Computed values

Ga2Si3O8 (P-1), no spin by r2SCAN meta-GGA → formation energy -2.54 eV/atom
MgGa2SnN4 (I-42m) by full matrix elements in PBEsol, on HSE06's bands → electron mobility calculated with full electron–phonon matrix elements 1700 cm²/Vs
CoPdAs4 (P21/c, monoclinic) by r2SCAN meta-GGA → r2SCAN resistivity of a square wire of width 8 nm at 300 K 86.1 μΩ-cm
Y3As2Se (Immm, orthorhombic) by DFT (PBEsol) → electrical resistivity at 300 K 16.4 μΩ-cm
Y3U2Ru4 (C2/m, monoclinic), (1 0 -1)-oriented surface by r2SCAN meta-GGA → work function 2.83 eV
Cs2Zn3F8 (C2/m, monoclinic) by HSE06 hybrid DFT → volume 18.0 Å3/atom
Lu2TeO6 (P42/mnm, tetragonal) by HSE06 hybrid DFT → calculated band gap 4.70 eV
Hf2CSb (P63/mmc, hexagonal) by r2SCAN meta-GGA → volume 17.3 Å3/atom
zircon-type ScAsO4 (I41/amd, tetragonal) by r2SCAN meta-GGA (remark: without LO-TO splitting) → highest phonon wavenumber at q = 0 (without LO–TO splitting) 912 cm-1
BaTi2O5 (C2, monoclinic), gap: HSE06, wavelength: 589, thickness: 500 by an independent-particle absorption spectrum (r2SCAN+rVV10, shifted to HSE06's gap) → calculated absorption onset relative to the band gap 0.76 eV, RI at 589 nm 2.23, birefringence value (Δn) at λ = 589 nm 0.010
LiGaSe2 (I-42d) by r2SCAN meta-GGA → formation energy -1.06 eV/atom
Pd3Bi2Te2 (C2/m, monoclinic) by r2SCAN+rVV10 → net magnetic moment μ 0.00 μ_B/atom
Ge2Te3 (C2, monoclinic), (0 0 1)-oriented surface by r2SCAN meta-GGA → specific surface energy 0.04 J/m2
CdZn3S4 (P3m1, trigonal) by HSE06 hybrid DFT → calculated minimum direct energy gap 2.74 eV; vs measured: Cd0.25Zn0.75S (alloy, P63mc): band gap = 3.2 eV (film, optical absorption)
Bi2Mg4O9 (P-3c1) by r2SCAN's bands fitted to HSE06's (with spin-orbit coupling) → energy gap Eg of the band structure used, at the HSE06+SOC level 3.06 eV
beta-Si3N4 (P63/m) by r2SCAN+rVV10 → maximum acousto-optic figure of merit M2 for longitudinal waves 0.44 10⁻¹⁵ s³/kg, max. Brillouin FOM (n⁷p²/ρv) 2.84 10⁻⁹ m² s/kg, pressure dependence of the mean index of refraction d⟨n⟩/dP -1.17 10⁻³ per GPa, largest stress-optical coefficient 3.10 per TPa
RbB6 (Pm-3m, cubic) by r2SCAN meta-GGA → reflectance difference between polarizations at 800 nm 0 points
Ba2HgO2Cl2 (C2/m) by HSEsol (remark: without LO-TO splitting) → highest phonon wavenumber at q = 0 (without LO–TO splitting) 624 cm-1
InNbS2 (P-6m2, hexagonal) by r2SCAN meta-GGA → formation energy -1.01 eV/atom
LaCuOS (P4/nmm, tetragonal), (1 0 1)-oriented surface by r2SCAN meta-GGA → specific surface energy 0.78 J/m2
chalcopyrite BeGeAs2 by strained cells' levels (r2SCAN, without spin-orbit coupling) → deformation potential constant E1 for electrons 1.3 eV
RbCeCuSe3 (Cmcm, orthorhombic) by a photodiode's simulation (drift-diffusion, with HSE06's gap and AMSET on r2SCAN's bands) → photodiode 3 dB bandwidth 0.64 GHz, product of 3 dB bandwidth and QE 0.6333 GHz, J_sat 38.6 A/cm²
Fe5Sn (P-3m1, trigonal) by r2SCAN+rVV10 → intermediate-to-maximum principal plasma frequency ratio 1, solar absorptance αs (flat surface) 39 %, T_vis (daylight, 10 nm thick film) 29 %, Q_LSP (−ε′/ε″) at 633 nm 0.27, R at 633 nm 56 %, reflectance difference between polarizations at 633 nm 2 points
wurtz-stannite Ag2HgGeS4 (Pmn21, orthorhombic) by HSE06 hybrid DFT → calculated minimum direct energy gap 1.35 eV